First-principles data

orthorhombic perovskite lanthanum indate, interstitial carbon; DFT-r2SCAN; change in total cell magnetisation on addition of one carbon atom: 2 Bohr magnetons
ordered InSe0.75S0.25 (space group P63mc, hexagonal); DFT-HSE06; calculated min. direct gap: 1.28 eV
Zr5N6 (space group C2/m); RPBE; E_ad of H using RPBE: -0.21 eV; RPBE E_ad(OH): -0.986 eV; RPBE-calculated ΔE_ads(H) − ΔE_ads(OH): 0.77 eV
Pb7ZnZr8O24 (space group P1, triclinic); DFT-PBEsol; shear modulus: 56 GPa; E: 139 GPa
K2Mg(CO3)2 (potassium magnesium carbonate) (space group R-3m, rhombohedral); DFT-HSE06; calculated band gap: 6.2 eV
NbPtGe (space group Pnma), (112) surface; DFT-r2SCAN; γ_surf: 1.5 J/m2
BiMoO4 (space group Pnna, orthorhombic); r2SCAN+rVV10 (remark: with most of the surface rearranged); mean surface energy of the equilibrium morphology: 0.85 J/m2; proportion of the equilibrium particle surface occupied by the dominant facet type: 31 %; flatness of the crystal's equilibrium form: 1.17; elongation of the Wulff shape: 1.02; equilibrium morphology sphericity: 0.945; energy of formation for a particle 5 nanometres in size: -1.743 eV/atom
Ca5Pt3 (space group I4/mcm, tetragonal), (411) face; r2SCAN+rVV10; γ_surf: 0.9 J/m2
PbOsO3 (space group Fd-3m, cubic), (111) face; r2SCAN+rVV10; workfunction: 3.7 eV
stannite Cu2CdSiTe4; the study of doping limits (r2SCAN, against HSE06's band edges); n-type doping limit below the CBM: 0.71 eV; p-type Fermi-level pinning energy above the valence-band maximum: -0.05 eV; larger of the doping-limit offsets E_C − E_lim(n) and E_lim(p) − E_V: 0.71 eV
ordered CdTe0.8Se0.2 (space group P3m1, trigonal); DFT-HSE06; calculated min. direct gap: 1.17 eV; vs measured: CdTe0.8Se0.2 (alloy, F-43m): band gap 1.43 eV (photoluminescence)
ABW-type RbAlSiO4; a fit to the RPA's screening (on r2SCAN's bands); screening parameter μ: 1.36 Å⁻¹
Hg3BeSe4 (space group I-42m, tetragonal), interstitial silver; r2SCAN+rVV10; partial atomic volume of a single added Ag atom: 19.7 Å³; change in total cell magnetisation on addition of one silver atom: 0.00 Bohr magnetons
Ga7AlBi8 (space group F-43m); DFT-r2SCAN; compression modulus: 43 GPa
Mo2Co3Si Laves phase, (10-12) face; DFT-r2SCAN; workfunction: 4.3 eV
Sn11ReO24 (space group Pmmm, orthorhombic); HSEsol; calculated density: 7.38 g/cm3; energy relative to the most stable decomposition products: 18 meV per atom
TbRhSn (space group P-62m), (11-21) surface, slab: large; DFT-r2SCAN; r²SCAN adsorption energy of H: -0.55 eV
Ca5RhIn2 (space group I4/mcm, tetragonal); DFT-r2SCAN; heat of formation: -0.3 eV/atom
La11V4O26 (space group P-1, triclinic); r2SCAN+U; compression modulus: 94 GPa
Ge2SeS (space group Pmc21), (013) surface; r2SCAN+D4; γ_surf: 0.3 J/m2
ordered BeSe0.5S0.5 (space group P-4m2, tetragonal); DFT-HSE06; calculated min. direct gap: 3.63 eV; calculated band gap in the presence of spin-orbit coupling: 3.29 eV
SiTe (silicon monotelluride) (space group Cmc21, orthorhombic); DFT-r2SCAN; compression modulus: 21 GPa
ZrTi2O6 (space group P1, triclinic), neutral oxygen vacancy, O-rich chemical potentials; r2SCAN+U; E_form: 5.3 eV
Ca3PdV4(PO4)8 (space group C2/m, monoclinic); r2SCAN+U; cell volume per atom: 12 A^3/atom
CuAlTeS (space group I212121); DFT-HSE06; calculated min. direct gap: 1.77 eV; calculated band gap in the presence of spin-orbit coupling: 1.65 eV
hollandite-type AgMn4O8; DFT-r2SCAN; calculated density: 5.67 g/cm3; energy relative to the most stable decomposition products: 15 meV per atom; energy of cohesion: 4.80 eV/atom; DOS(E_F): 0.32 per eV per atom
ZrMo2O8 (zirconium molybdate) (space group C2/m, monoclinic), wavelength: 589; HSE06 with independent particles, at 589 nm; real part of the refractive index at 589 nm from HSE06 bands (provided the direct gap exceeds the photon energy): 2.02; 589 nm birefringence with the HSE06 hybrid functional (if the photon energy is less than the direct gap): 0.061
ordered CeSe0.5S0.5 (space group P4/mmm, tetragonal); r2SCAN+rVV10; calculated density: 6.34 g/cm3; energy relative to the most stable decomposition products: 24 meV per atom; energy of cohesion: 5.83 eV/atom; DOS(E_F): 0.86 per eV per atom
BiTeS (space group P21/c, monoclinic); r2SCAN+rVV10; net spin moment: 0.0 μ_B/atom
K5CuSb2 (space group R-3m, rhombohedral); r2SCAN+rVV10; elongation of the Wulff shape: 1.08; flatness of the crystal's equilibrium form: 1; proportion of the equilibrium particle surface occupied by the dominant facet type: 66 %; mean surface energy of the equilibrium morphology: 0.33 J/m2; energy of formation for a particle 5 nanometres in size: -0.381 eV/atom
Cu16Mg8FeSn7Te32 (space group I-42m, tetragonal); r2SCAN+rVV10; cell volume per atom: 29 A^3/atom
Li3LuCl6 (space group C2, monoclinic); DFT-r2SCAN; heat of formation: -2.3 eV/atom